According to r²SCAN, trigonal Al1 In6 Sn1 Zr10 (P3̄1m) has a calculated band gap of 0.00 eV. According to PBE, rhombohedral Ga1 N2 Y1 (R3̄m) has a calculated band gap of 1.59 eV. At the r²SCAN level, hcp zinc metal (P6₃/mmc) shows a calculated band gap of 0.00 eV. When it is measured, the band gap is 0 eV (a metal, no gap). According to PBE, a 2D sheet of tungsten(IV) sulfide has a calculated band gap of 1.82 eV.